Simulation summary

At the PBE level, ordered Ba0.5Sr0.5Ni2 (Pnma) shows a largest atomic spin magnetic moment of 0.000 μ_B.

At the MACE-MPA-0 (machine-learned potential) level, AgAl2Ni (R3m) (-3% biaxial strain parallel to (0001)) shows an elastic strain energy of 16.39 meV atom⁻¹ and a ⟨σ_∥⟩ (tension positive) of -6.367 GPa.

At the rev-vdW-DF2 level, C3Si2Ti (P3m1) shows an atomic volume of 10.9 Å3/atom.

At the rev-vdW-DF2 level, WMoSe4 (P-6m2) shows an elastic tensor component C33 of 50.04 GPa, an elastic tensor component C44 of 16.97 GPa and a VRH Poisson's ratio of 0.207.

According to PBE, Pb3S2Se4Zn3 (P4mm) (remark: doubtful) has a near-Fermi-level density of states (DOS, window half-width ≈ 0.4 eV) of 0.132 states/eV per atom.

According to PBEsol, Na2MgGeO4 (C2/m) (-1.5% biaxial strain in the (001) plane) has an a of 10.65 Å, a unit cell dimension b of 2.944 Å, a c lattice constant of 5.207 Å, a crystallographic density D_x of 4.272 g/cc, a nearest-neighbor distance averaged over all atoms of 2.037 Å and a shortest bond length from Ge to its first coordination sphere of 1.892 Å.

At the PBE level, AlNi (P3m1) shows a near-Fermi-level density of states (DOS, window half-width ≈ 0.2 eV) of 0.594 states/eV per atom, an isotropically averaged Drude plasma energy of 4.128 eV, an intraband plasma frequency ω_p (E ∥ ab) of 4.134 eV, a Drude plasma energy ħω_p along the c axis of 4.117 eV, an orientationally averaged ρλ figure of merit of 12.49 10⁻¹⁶ Ω m² and a product of resistivity and electron mean free path in the ab plane of 11.51 10⁻¹⁶ Ω m².

At the optB88-vdW level, O5TiW (Pm) (ε_biax = +2% in the (001) plane, all other strains zero) shows a hole conductivity effective mass (directional harmonic mean) of 1.992 m_e.

Experimentally, MgMoO6Sr2 (I4/m) has a band gap of 2.7 eV (powder, diffuse reflectance). At the PBE level, tetragonal MgMoO6Sr2 shows a calculated VBM–CBM gap of 2.11 eV.

According to PET-OMAD-S (machine-learned potential), Cd4ZnHgSe2Te4 (P3m1) has an atomic volume of 31.2 Å3/atom.

At the PBE level, IrRh (Pmmm) (under uniaxial strain of -1.5% in the [001] direction, other dimensions fixed) shows a near-Fermi-level density of states (DOS, window half-width ≈ 0.2 eV) of 1.140 states/eV per atom, an elastic strain energy of 6.022 meV atom⁻¹ and a σ (uniaxial, tension positive) of -9.252 GPa.

At the PET-MAD-S 1.6 (machine-learned potential) level, TiW (Cmmm) (+1.2% [010]/[100] shear strain) (remark: without LO-TO splitting) shows a highest Γ-point phonon frequency of 226 cm^-1.